Simulation summary

GaAl5N6 in P31m | PET-MAD-S 1.6 (machine-learned potential) | lowest q = 0 optical phonon frequency ν_opt (minus sign if imaginary): 211.7 1/cm
Re3B in Cmcm | r2SCAN | lattice constant a: 2.900 Å | cell parameter along the b axis: 9.352 Å | unit-cell edge length c: 7.282 Å | calculated density: 19.15 g/cm3 | ⟨d_NN⟩: 2.230 Å | shortest B nearest-neighbour distance: 2.215 Å; vs experiment: a = 2.89, b = 9.313, c = 7.258 Å (diffraction, on the paper's own axes), density = 19.4 g/cm³